Simulation summary

PBE+D3(BJ) predicts that 3R-MoS2 has a volume of 17.2 Å³ per atom. Measurements on it find a volume of 17.73 Å³/atom (diffraction). PBE+U gives SrNi2Ta2O7 (#139) a volume of 12.7 Å³ per atom. GGA-PBEsol gives Fe7O8 (#166) a volume of 9.8 Å³ per atom. GGA-PBEsol predicts that ordered Ba0.5Ca0.5ZrO3 (#225) has a volume of 14.3 Å³ per atom. GGA-PBEsol predicts that Ga3AsSb2 (#156) has a volume of 26.6 Å³ per atom. GGA-PBEsol predicts that LiZnC12 (#191) (remark: doubtful: it relaxed to a cell whose proportions differ from the given one's by over 8%) has a volume of 11.6 Å³ per atom. PET-OMat-S+D3(BJ) (machine-learned potential) gives SrPbZrTiO6 (F-43m) (+3.6% biaxial strain in the (001) plane) a volume of 13.9 Å³ per atom. GGA-PBEsol gives ordered Ge0.3125Si0.6875 (#6) (-0.5% isotropic strain within the (001) plane) a volume of 20.8 Å³ per atom. GGA-PBEsol gives scheelite-type SmAsO4 (uniaxial strain ε = -3.6% along [100]) a volume of 12.1 Å³ per atom. GFN1-xTB (tight binding) gives AlB3P4 (Imm2) a volume of 18.8 Å³ per atom. r²SCAN predicts that Au3In4Sn2 (#164) (33% unlike-species pairs, P-3m1 ordering) has a volume of 24.2 Å³ per atom. r²SCAN predicts that Au2PCl (R3m) has a volume of 22.4 Å³ per atom. GGA-PBE predicts that Ni2OS (#166) has a volume of 11.2 Å³ per atom. Stillinger-Weber (force field) gives ordered Cd0.25Hg0.25Zn0.5S (#8) (-2.4% isotropic strain within the (010) plane) a volume of 21.7 Å³ per atom. GGA-PBE predicts that LiInCl4 (#166) has a volume of 23.6 Å³ per atom. r²SCAN predicts that hcp Re (15 GPa) has a volume of 14.2 Å³ per atom. Experiment gives Re (P63/mmc) at ambient pressure a volume of 14.71 Å³/atom (diffraction). PET-MAD-S 1.6 (machine-learned potential) predicts that scheelite-type CaMoO4 (-1% isotropic strain within the (001) plane) has a volume of 12.8 Å³ per atom. In the lab, unstrained CaMoO4 (I41/a) shows a volume of 12.98 Å³/atom (diffraction). PET-OMAD-S (machine-learned potential) predicts that ScBiO2Te (#107) has a volume of 17.7 Å³ per atom. GGA-PBEsol predicts that BaCaSb4O12 (P-31m) (+1.6% biaxial strain in the (0001) plane) has a volume of 14.9 Å³ per atom. GGA-PBE predicts that Sr2RuSnO6 (I4/m) (+0.5% biaxial strain in the (100) plane) (remark: not the ground state) has a volume of 13.3 Å³ per atom. vdW-DF-cx predicts that Li2TaSbO6 (#146) has a volume of 10.7 Å³ per atom. GGA-PBEsol predicts that ordered SnGe1.5Si0.5N4 (#8) (uniaxial strain ε = +2.4% along [001]) has a volume of 10.9 Å³ per atom. rev-vdW-DF2 predicts that Mo4STe7 (Cm) has a volume of 24.5 Å³ per atom. GGA-PBEsol gives Nb2HfO6 (P42/mnm) a volume of 11.9 Å³ per atom.